Simulation summary

We ran rVV10 on trigonal GeBi₄Te₇ in P3̄m1 (-0.75% uniaxial strain parallel to [11̄00]) (remark: doubtful) and found that its cell length c is 24.32 Å. Experiment gives unstrained GeBi4Te7 (hexagonal layered 12-layer stack, P-3m1) c = 23.89 Å (powder X-ray diffraction).